Calculated properties

| Crystal | Symmetry | System | Theory | Result | measured |
|---|---|---|---|---|---|
| Cu3Au-type Ni3Mn | - | under biaxial strain of +1% in the (111) plane | MACE-MPA-0 (machine-learned potential) | V/N 11.6 Å3/atom | unstrained Ni3Mn (Pm-3m): volume 11.60 Å³/atom (diffraction) |
| AlGa5N6 | P-6m2 | - | HSE06@PBE | computed energy gap 2.56 eV | - |